DFT results

- Te2Tl2Y5 (Cmce): r2SCAN cell volume per atom 28.6 Å³ per atom
- B144BeMg15N16 (R3m): r2SCAN cell volume per atom 7.9 Å³ per atom
- Ca4RhZr4Ge7O28 (P1): r2SCAN cell volume per atom 13.5 Å³ per atom
- NdCu3Fe4O12 (Im-3): r²SCAN+U cell volume per atom 10.1 Å³ per atom; vs lab value: volume = 9.92 Å³/atom (300 K, diffraction)
- LaO6Tl3 (Ia-3): r2SCAN cell volume per atom 15.9 Å³ per atom
- Co15Ge16Mg16Sn (I-42m): r2SCAN cell volume per atom 15.7 Å³ per atom
- ordered FeGa0.2Al0.8 (P4/mmm): r2SCAN cell volume per atom 12.8 Å³ per atom
- Ca7Cu16S16Zn (C2): r²SCANh cell volume per atom 17.1 Å³ per atom
- CdPd16Si15 (Cm): r2SCAN cell volume per atom 15.0 Å³ per atom
- Ge8Sb15SeZn8 (C2): HSEsol cell volume per atom 27.6 Å³ per atom
- Ta36Al12BC12 (P1), no spin: r2SCAN cell volume per atom 14.7 Å³ per atom
- In31RuS32Te16 (Cm): r²SCAN+rVV10 cell volume per atom 30.7 Å³ per atom
- Ag26CuF27 (Fm-3m): r2SCAN cell volume per atom 14.7 Å³ per atom
- Ca7CoO32Zr12 (Cm): r2SCAN cell volume per atom 14.1 Å³ per atom
- In3Se2S2 (C2/m): r²SCAN+rVV10 cell volume per atom 23.5 Å³ per atom
- Fe13Ni3 (Amm2): r2SCAN cell volume per atom 11.6 Å³ per atom
- ordered In1.5Ga0.5O3 (Ia-3), spin polarization neglected: r2SCAN cell volume per atom 12.3 Å³ per atom
- La5O2Zn2 (Ima2): r²SCAN+rVV10 cell volume per atom 26.0 Å³ per atom
- As2GeSe4 (Cm): rev-vdW-DF2 cell volume per atom 23.0 Å³ per atom
- Al2Mg2S3Te2 (P-3m1): r2SCAN cell volume per atom 24.7 Å³ per atom
- bcc Li, spin polarization neglected: r²SCAN+rVV10 cell volume per atom 21.0 Å³ per atom; vs lab value: Li (Im-3m): volume = 21.61 Å³/atom (293 K, diffraction)
- Y2Te2Se (R-3m): r²SCAN+rVV10 cell volume per atom 32.0 Å³ per atom
- CdTe3Zn2 (Imm2): r2SCAN cell volume per atom 30.6 Å³ per atom
- CNTi2 (R-3m): r2SCAN cell volume per atom 9.8 Å³ per atom